First-principles data

GGA-PBE gives K$_4$As$_2$O$_7$ (Cm) a calculated minimum vertical gap between the valence and conduction bands of 3.15 eV. r²SCAN predicts that NaY(CO3)2 (P222) has a magnetic moment per atom of 0.00 μB/atom. r2SCAN+U gives K$_3$CrO$_4$ (C2) a ρ of 2.58 g/cm³. r2SCAN+rVV10 predicts that CdPtCl$_6$ (R3) has a heat of formation of -0.99 eV atom⁻¹. PBE0 predicts that GdScWO$_6$ (Pna2$_1$) has a mean atomic volume of 12.3 A^3/atom. r2SCAN linear response, mean field gives Sr$_3$Fe$_2$O$_5$ (Immm) a mean-field Néel temperature T_N from linear-response theory of 513 K. r²SCAN predicts that NpBeB$_4$ (Pbam) has a heat of formation of -0.39 eV atom⁻¹. r2SCAN+rVV10 predicts that Li$_2$TeO$_4$ (Imma) has a mean atomic volume of 10.7 A^3/atom. Measurements on Li2TeO4 (P4122) find a volume of 10.82 Å³/atom (diffraction). r²SCAN gives CsAgH$_2$ (R$\bar{3}$c) a mean atomic volume of 23.7 A^3/atom. r2SCAN+U predicts that CuFeF$_6$ (P$\bar{3}$1c) has a mean atomic volume of 11.3 A^3/atom. r2SCAN+rVV10 gives Gd$_2$FeC$_2$Br (Amm2) a magnetic moment per atom of 0.00 μB/atom. r²SCAN gives Mn$_3$NiPd$_2$As$_3$ (Amm2) a heat of formation of -0.42 eV atom⁻¹. r2SCAN+rVV10 gives Lu$_3$Au$_3$Sb$_4$ (I$\bar{4}$3d) a magnetic moment per atom of 0.00 μB/atom. a learned potential, on a structure that the potential relaxed and DFT didn't gives Li7Si2AsO10 (C222) a mean atomic volume of the structure optimised with a machine-learned potential and not with DFT of 9.82 A^3/atom, a MLFF formation energy E$_{form}$ of the MLFF-optimised structure without DFT re-optimisation of -2.584 eV atom⁻¹ and an energy relative to competing phases from a machine-learning potential, on a geometry optimized with the potential but not with DFT of 31 meV/atom. HSE predicts that CsN$_3$ (R$\bar{3}$m) has a calculated minimum vertical gap between the valence and conduction bands of 5.33 eV. GGA-PBE gives wurtzite-stannite Cu2ZnGeS4 (Pmn21) a ρ of 4.27 g/cm³, an energy relative to competing phases of 4 meV/atom and a cohesive energy of 3.47 eV atom⁻¹. Experiment gives it a density of 4.37 g/cm³ (orthorhombic, experimental density).